Computed values

r²SCAN predicts that TiTaS6 [P-1] has a calculated band gap of 0.28 eV.

HSE06+D3 gives ZnTe [R3m] a calculated band gap of 2.45 eV. Experimentally, ZnTe (F-43m) has a band gap of 2.39 eV (2 K).

r2SCAN+rVV10 predicts that Al$_{3}$Sb$_{3}$Si$_{4}$ [Imm2] has a calculated band gap of 0.46 eV.

r²SCAN predicts that ZnTaN2 [P3m1] has a calculated band gap of 0.00 eV.